Computed values

crystal & space group & system & theory & remark & result & experiment \\
\hline
Bi$_2$ScAlO$_6$ & P4/mmm & - & DFT-PBE & doubtful & directional harmonic mean hole mass ⟨1/m$_h$*⟩⁻¹ 1.570 m_e & - \\
Ti4CP2 & P-62m & - & DFT-PBEsol & - & E$_{form}$ -1.17 eV atom⁻¹ & - \\
Tl$_2$CoP$_2$O$_7$ & P$\bar{4}$2$_1$m & - & PBE+U & - & magnetic moment 0.00 μB/atom & - \\
hcp silver & - & hexagonal close-packed starting structure & SCC-DFTB (tight binding) & - & volume per atom 19.3 A^3/atom & volume = 17.81 Å³/atom (diffraction) \\
Ru$_{11}$Pt & Pmm2 & uniaxial [100] strain of +0.75% & DFT-PBE & - & volume per atom 14.0 A^3/atom & - \\
ordered Zn$_{0.25}$Cd$_{0.75}$O & P$\bar{4}$3m & (001) in-plane biaxial strain of -1% & PET-OMat-S+D3(BJ) (machine-learned potential) & - & energy relative to the unstrained structure 0.606 meV per atom; mean in-plane stress (negative in compression) -0.637 GPa & - \\
Sm2CrB2 & P42/mnm & - & DFT-PBE & - & cell parameter a 5.829 Å; c 10.39 Å & - \\
B$_2$AlP$_2$As & P3m1 & uniaxial [0001] strain of +2.4% & GW (G0W0@PBE) & - & calculated VBM–CBM gap 1.09 eV & - \\
ZnCdGe2O6 & R3 & at 10 GPa & PBE0@PBE & - & calculated smallest valence-to-conduction band gap at the same k-point 4.934 eV & - \\
sodium auride & Fd$\bar{3}$m & - & DFT-PBEsol & without LO-TO splitting & highest-frequency Γ mode without LO–TO splitting 225 cm^-1 & - \\
InBAlN$_3$ & P2$_1$ & uniaxial [010] strain of -1.2% & HSE06@PBE & - & calculated VBM–CBM gap 3.54 eV & - \\
KTiPBr$_2$ & P$\bar{6}$m2 & at the lattice parameters of KHfPBr$_2$ & PET-MAD-S 1.6 (machine-learned potential) & - & G$_{VRH}$ 10.17 GPa; aggregate Young's modulus Y (VRH) 27.25 GPa; elastic stiffness constant C$_{11}$ 40.81 GPa; elastic stiffness constant C$_{12}$ 34.54 GPa; elastic stiffness constant C$_{13}$ 11.53 GPa; elastic stiffness constant C$_{33}$ 58.00 GPa & - \\
AuCu2 & I4/mmm & - & DFT-PBEsol & - & cell parameter a 3.058 Å; c 8.522 Å; theoretical density 13.50 g/cc; mean NN distance 2.539 Å & - \\
InGaO3 & R-3 & - & DFT-PBE & - & cell parameter a 5.293 Å; c 14.27 Å; theoretical density 6.692 g/cc; mean NN distance 2.009 Å; shortest center-to-vertex distance in the O coordination polyhedron 1.980 Å; first-shell O bond distance (max.) 2.300 Å & - \\
AlB2-type calcium disilicide & P6/mmm & - & LAK & - & density of states N(E) averaged over approximately E$_F$ ± 0.2 eV 0.461 states/eV per atom; average v$_F$ 7.173 10⁵ m/s; structural energy difference relative to the R$\bar{3}$m form 145.7 meV per atom & - \\
WMo & Cmmm & +0.8% biaxial strain in the (100) plane & DFT (r2SCAN) & - & density of states N(E) averaged over approximately E$_F$ ± 0.2 eV 0.491 states/eV per atom; average v$_F$ 8.054 10⁵ m/s; energy relative to the unstrained structure 3.427 meV per atom; mean in-plane stress (negative in compression) 4.397 GPa & - \\
orthorhombic SrCuO$_2$ & - & (001) in-plane biaxial strain of -0.5% & PET-OMAD-S (machine-learned potential) & - & volume per atom 13.9 A^3/atom & - \\
Y$_2$Sc$_5$N$_7$ & R$\bar{3}$m & (0001) in-plane biaxial strain of +2% & PET-MAD-S 1.6 (machine-learned potential) & - & energy relative to the unstrained structure 12.09 meV per atom; mean in-plane stress (negative in compression) 7.653 GPa & - \\
W$_2$Mo$_5$N$_7$ & P$\bar{6}$m2 & (0001) in-plane biaxial strain of +3% & DFT (r2SCAN) & - & calculated VBM–CBM gap 0.00 eV & - \\
AgCuO & Cmme & - & PET-OMAD-S (machine-learned potential) & without LO-TO splitting & highest-frequency Γ mode without LO–TO splitting 679 cm^-1 & - \\
ScIn2YN4 & P3m1 & -1.5% biaxial strain in the (11-20) plane & DFT-PBEsol & - & calculated VBM–CBM gap 0.75 eV & - \\
monoclinic HfMoSi$_{6}$Ta & #3 & - & DFT-PBEsol & - & average distance from the Mo site to its 10 nearest neighbors 2.684 Å & - \\
In5GaSbAs5 & P3m1 & - & DFT (r2SCAN) & - & E$_{form}$ -0.37 eV atom⁻¹ & - \\
TaVN$_2$ & Pmm2 & - & DFT-PBE & - & softest optical mode frequency at q = 0 (negative if unstable) 235.7 cm^-1 & - \\
Co5Ag2Cu & P3m1 & - & DFT (LDA) & - & E$_{form}$ 0.29 eV atom⁻¹ & - \\
tungsten ditelluride & - & atomically thin sheet, in-plane strain: +1%, biaxial & Stillinger-Weber (force field) & without LO-TO splitting & highest-frequency Γ mode without LO–TO splitting 264 cm^-1 & - \\
vacancy-ordered double perovskite cesium tin(IV) iodide & - & (110) in-plane biaxial strain of -0.5% & DFT-PBE & - & theoretical density 4.386 g/cc; mean NN distance 3.205 Å; shortest center-to-vertex distance in the I coordination polyhedron 2.908 Å; first-shell I bond distance (max.) 2.910 Å; ε$_⊥$ (normal to the (110) plane) 0.370 % & - \\
gamma′-Fe4C & Pm-3m & - & PET-OMat-S (machine-learned potential) & - & G$_{VRH}$ 47.15 GPa; aggregate Young's modulus Y (VRH) 131.2 GPa; elastic stiffness constant C$_{11}$ 313.4 GPa; elastic stiffness constant C$_{12}$ 143.5 GPa; elastic stiffness constant C$_{44}$ 31.10 GPa & - \\
Cd$_2$BeSeTe$_2$ & P3m1 & - & DFT-PBE & - & electron effective mass 0.09 m_e & - \\
Na$_2$PdBr$_3$Cl & Amm2 & - & SevenNet-l3i5 (machine-learned potential) & - & volume per atom 28.3 A^3/atom & - \\
ordered InAs$_{0.2}$Sb$_{0.8}$ & R3m & - & PET-OMat-S (machine-learned potential) & - & compression modulus 40 GPa & - \\
R-niobium pentoxide & - & - & PBE+D3(BJ) & - & structural energy difference relative to the C2/c form 17.01 meV per atom & - \\